1. Al3 P1 S3 [Pm, No. 6]: DD-RSH-CAM calculated VBM–CBM gap 3.40 eV
2. TlNbOBr4 [C2]: DFT-HSE06 calculated VBM–CBM gap 1.78 eV
3. I6 Rb2 Te1 [Fm-3m, No. 225]: r²SCAN+rVV10 calculated VBM–CBM gap 1.38 eV [experiment: I6 Rb2 Te1 (P4/mnc): optical gap = 1.43 eV (optical)]
4. Y2Pd2In [Cmmm]: DFT-r2SCAN calculated VBM–CBM gap 0.00 eV
5. CsGeBrCl2 [Cm]: DFT-HSE06 calculated VBM–CBM gap 1.74 eV
6. FeTeS [P213]: DFT-HSE06 calculated VBM–CBM gap 1.66 eV
7. Al1 Li1 Nb1 Rh1 [F-43m, No. 216]: DFT-HSE06 calculated VBM–CBM gap 0.63 eV
8. Ba1 H4 K1 Li1 [I4mm, No. 107]: DFT-HSE06 calculated VBM–CBM gap 3.86 eV
9. K2 O4 Sc1 Y1 [P2/c, No. 13]: DFT-HSE06 calculated VBM–CBM gap 5.45 eV
10. Li2 Na1 Sb1 [Fm-3m, No. 225]: G0W0 with spin-orbit coupling calculated VBM–CBM gap 1.61 eV
11. Br1 H3 I2 [Cmc21, No. 36]: r²SCAN+rVV10 calculated VBM–CBM gap 3.71 eV
12. Ag1 I1 Sn4 Te4 [I4/m, No. 87]: DFT-HSE06 calculated VBM–CBM gap 0.66 eV
13. Li2 Na4 O5 Pb1 [I4mm, No. 107]: G0W0 with spin-orbit coupling calculated VBM–CBM gap 3.49 eV
14. Ba1 Mg1 Te2 [R-3m, No. 166]: DFT-HSE06 calculated VBM–CBM gap 2.09 eV
15. K2 Lu1 S4 Sc1 [R-3m, No. 166]: DFT-HSE06 calculated VBM–CBM gap 3.02 eV
16. C2 Li1 N4 Sc1 [P2/m, No. 10]: DFT-PBEsol calculated VBM–CBM gap 1.82 eV